DFT results

Fe1 Mn1 Si4 W2 (Pmm2), superlattice with 1/1 periodicity / PBE / net magnetization 0.2 μ_B/atom
Ge4 Ni2 Pt1 Ru1 (Pm) / revPBE (remark: doubtful: it includes the strain energy of another functional's geometry) / formation energy from the elements -0.3 eV per atom
As1 Ca4 O1 P1 (I4mm), superlattice with 1/1 periodicity / PBEsol / orientationally averaged effective hole mass (harmonic average) 0.369 m_e
WTe2, sheet / rev-vdW-DF2 / electron affinity χ 3.8 eV
I1 Mg1 P1 Zn1 (Pc), superlattice with 2/2 periodicity / PBEsol (remark: doubtful) / orientationally averaged effective hole mass (harmonic average) 0.317 m_e
Ge1 Si2 (I4_1/amd) / PET-OMat-S (machine-learned potential) / bulk elastic modulus 76 GPa
LaGaO3 (Pm-3m) / PBEsol / atomic volume 12 A^3/atom [experiment: LaGaO3 (Pnma): volume = 11.74 Å³/atom (diffraction)]
ordered Al0.5Ga0.5As (P3m1), superlattice with 4/4 periodicity / HSE06@PBE / calculated VBM–CBM gap 1.5 eV
MgI2, sheet, two layers, parallel, I over Mg / PBE+D3(BJ) / cell length a 4.124 Å / average nearest-neighbor distance ⟨d_NN⟩ 2.913 Å / vertical distance between the top and bottom atoms 10.23 Å / spacing d between monolayer centers in the bilayer 6.872 Å
As1 Br1 Zn2, free-standing 2D crystal / PBE+D3(BJ) / electron affinity χ 4.0 eV
ordered Zn0.5Cd0.5O (P-4m2) / WC / formation energy from the elements -1.3 eV per atom
H2 La1 O4 Y1 (Pm), superlattice with 1/1 periodicity / PBE (remark: doubtful: it includes the strain energy of another functional's geometry) / formation energy from the elements -2.6 eV per atom